Simulation summary

According to DFT-PBE, CaCO3 in Pnma (+2% [001] uniaxial strain, lateral dimensions fixed) (remark: doubtful) has a hole conductivity effective mass (directional harmonic mean) of 2.886 m_e.

According to rev-vdW-DF2, alpha-SnS in Pnma (+3% biaxial strain in the (100) plane) has a strain energy Es of 10.29 meV/atom and a mean in-plane normal stress in the tension-positive convention of 2.134 GPa.

At the MACE-MPA-0 (machine-learned potential) level, LiCu7O4 in C2/m shows a bulk elastic modulus of 102 GPa.

At the DFT-PBE level, CuCrAsI in R3m (biaxially strained by +3% in the (0001) plane, cell otherwise fixed) shows a net magnetization of 0.75 Bohr magnetons per atom.

At the DFT-PBEsol level, InPS4 in I-4 shows a volume per atom of 23.2 Å^3/atom. Experiment gives it a volume of 23.87 Å³/atom (diffraction).

At the DFT (LDA) level, GaN (remark: without LO-TO splitting) shows a highest phonon wavenumber at q = 0 (without LO–TO splitting) of 699 cm^-1. When GaN (P63mc) is measured, the highest zone-centre phonon is 692 cm⁻¹ (300 K, inelastic x-ray scattering).

At the DFT-PBE level, NaNbO3 in Amm2 (-2% uniaxial strain parallel to [010]) shows a volume per atom of 12.6 Å^3/atom. In experiments on unstrained NaNbO3 (Pbcm), the volume is 11.89 Å³/atom (diffraction).

According to DFT-PBEsol, La4Zr3O12 in R-3 (biaxially strained by +1% in the (0001) plane, cell otherwise fixed) has a hole conductivity effective mass (directional harmonic mean) of 1.087 m_e, a strain energy Es of 3.304 meV/atom and a mean in-plane normal stress in the tension-positive convention of 4.195 GPa.

According to PET-OMat-S (machine-learned potential), In4Ga2SbAs5 in C2 has a lowest Γ-point phonon frequency excluding acoustic modes (imaginary reported as negative) of 49.57 cm^-1.

At the WC level, L12 FeNi3 in Pm-3m (+1.5% [001] uniaxial strain, lateral dimensions fixed) (remark: doubtful: it includes the strain energy of another functional's geometry) shows a strain energy Es of 1.427 meV/atom.

At the DFT-HSE06 level, CuMnVF6 in P42nm shows a net magnetization of 0.78 Bohr magnetons per atom.

At the TPSS level, BiSb in Fm-3m shows a formation enthalpy of 0.03 eV atom⁻¹.

According to SevenNet-0 (machine-learned potential), ZrMoN2 in P-3m1 has a bulk elastic modulus of 342 GPa.

At the DFT-r2SCAN level, GeSi2C2Sn in Cm shows a min. Ge–1NN distance of 2.301 Å and a distance from germanium to the furthest atom in its first coordination sphere of 2.546 Å.

According to DFT-PBEsol, Na3Ag3O2I2 in P-4m2 (biaxially strained by +1% in the (001) plane) has a unit cell dimension a of 4.682 Å, a c of 8.903 Å, a crystallographic density Dx of 5.772 g/cm^3, a mean nearest-neighbour (NN) spacing of 2.454 Å, a min. Ag–1NN distance of 2.169 Å and a distance from silver to the furthest atom in its first coordination sphere of 2.348 Å.

At the DFT-PBEsol level, Mo3Ru6Ni in P3m1 (+0.5% uniaxial strain parallel to [1-100]) shows a volume per atom of 13.7 Å^3/atom.

At the RPBE level, cubic perovskite CaSnO3 in Pm-3m shows a calculated smallest direct gap of 2.793 eV.

According to rVV10, Ge5C7 in P3m1 has a density of electronic states g(E) within roughly 0.4 eV on either side of the Fermi level of 0.146 states/eV per atom.

According to PET-MAD-S 1.6 (machine-learned potential), ordered HgTe0.75S0.25 in Cmmm (remark: without LO-TO splitting) has a highest phonon wavenumber at q = 0 (without LO–TO splitting) of 271 cm^-1.

According to DFT-PBE, Mg2ZnO3 in P-6m2 has an electron effective mass of 0.29 m_e.

At the PET-MAD-S 1.6 (machine-learned potential) level, La2PdCuSb4 in P-4m2 shows a stiffness matrix element C44 of 12.67 GPa.

According to r2SCAN+D3(BJ), W2Mo2S3Te5 in Pm has a hole conductivity effective mass (directional harmonic mean) of 1.806 m_e.

At the SCAN level, CsSnCl2Br perovskite in P4/mmm (biaxially strained by +3% in the (001) plane) shows a volume per atom of 37.9 Å^3/atom.

According to DFT-PBEsol, SnAl3 in Cmmm has a formation enthalpy of 0.14 eV atom⁻¹.